Computed values

Mg1 Ni2 (space group Pnma), lattice fixed to that of MgPd2 / DFT-LDA / magnetic moment per atom 0.00 μB per atom
UAsTe (space group P4/nmm) / PBEsol+SOC / magnetic moment per atom 0.60 μB per atom [experiment: UAsTe (I4/mmm): saturation moment per atom 0.43 μB (magnetization)]
Rh4NiCu5 (space group P3m1), +1% biaxial strain in the (0001) plane / hybrid DFT (HSE06) / magnetic moment per atom 0.21 μB per atom
In3 Mg2 Mn1 S8 (space group R-3m), external pressure of 1 GPa / DFT (PBEsol) / magnetic moment per atom 0.29 μB per atom
Fe1 Si2 Ti2 (space group P4/mbm) / BEEF-vdW / magnetic moment per atom 0.19 μB per atom
F6 K1 Mn1 V1 (space group P312), -3% (0001) biaxial strain / DFT (PBEsol) / magnetic moment per atom 0.78 μB per atom
Co1 Ga2 O6 (space group Pnnm), opposite spins on successive (001) layers / DFT (PBEsol) / magnetic moment per atom 0.00 μB per atom
Ir1 Li5 O4 (space group C2/m) / DFT-LDA / magnetic moment per atom 0.19 μB per atom
As2 Cr3 O2 Pb2 (space group I-4m2), -1% (001) biaxial strain / DFT (PBEsol) / magnetic moment per atom 0.38 μB per atom
Mn1 Ni1 Pd2 (space group P4/mmm) / DFT (PBEsol) (remark: not the ground state) / magnetic moment per atom 1.26 μB per atom
MnSi (manganese silicide) (space group P2_13), lattice fixed to that of WSi / revTPSS / magnetic moment per atom 1.06 μB per atom [experiment: unstrained MnSi (phase not stated): saturation moment per atom 0.2 μB (helimagnet, moments aligned by field)]
VPd7Ge2 (space group I4/mmm) / MS-B86bl / magnetic moment per atom 0.15 μB per atom
Mn4Co5 (space group I4/mmm) / HSE03 / magnetic moment per atom 2.55 μB per atom
C1 Mn2 Si2 Ta2 (space group I4/mmm) / hybrid DFT (HSE06) / magnetic moment per atom 0.90 μB per atom
Cr3 N6 Nb1 V2 (space group P3m1) / DFT (PBEsol) (remark: doubtful) / magnetic moment per atom 0.47 μB per atom
Co2 Ge1 Ru1 Si2 (space group Amm2) / DFT (r2SCAN) / magnetic moment per atom 0.31 μB per atom
NpB12 (neptunium dodecaboride) (space group Fm-3m) / hybrid DFT (HSE06) / magnetic moment per atom 0.24 μB per atom
Cr2 Pt9 Ti1 (space group P4/mmm) / DFT-LDA / magnetic moment per atom 0.46 μB per atom
Co1 Lu4 O12 Sc2 (space group P1) / HSE12s / magnetic moment per atom 0.16 μB per atom
Ag3 Mn1 Se4 (space group I-42m), opposite spins on successive (110) layers / EV93 / magnetic moment per atom 0.00 μB per atom
Fe1 La2 Mg1 Se6 (space group R-3) / hybrid DFT (HSE06) / magnetic moment per atom 0.08 μB per atom
Mn1 Si1 Zn1 (space group P4/nmm) / MS2 (remark: not the ground state) / magnetic moment per atom 0.67 μB per atom
Ba2IrCoCd4 (space group Amm2) / DFT (PBEsol) / magnetic moment per atom 0.12 μB per atom
Cl6 Co1 Ti1 (space group R-3) / DFT (r2SCAN) / magnetic moment per atom 0.38 μB per atom
Cu1 F6 Na2 Tl1 (space group Fm-3m) / DFT (PBEsol) / magnetic moment per atom 0.03 μB per atom
Co1 Cu1 Nb4 W2 (space group R-3m) / DFT (r2SCAN) / magnetic moment per atom 0.17 μB per atom
Co2 Ta1 (space group Fd-3m), external pressure of 3 GPa / rev-vdW-DF2 / magnetic moment per atom 0.10 μB per atom
Fe2 Mg1 O9 Sr3 (space group P-3m1) / DFT (PBEsol) / magnetic moment per atom 0.00 μB per atom
Rb3MnO4 (space group I-42m), on the lattice of K3MnO4 / DFT (PBEsol) / magnetic moment per atom 0.25 μB per atom
C1 Ni1 O5 (space group P1), moments alternating up-down-up-down / LDA+U / magnetic moment per atom 0.00 μB per atom
V5Mn6Si (space group Cmmm) / DFT (r2SCAN) (remark: doubtful) / magnetic moment per atom 0.42 μB per atom
B4 Fe2 Mo1 (space group Immm) / DFT (PBEsol) / magnetic moment per atom 0.20 μB per atom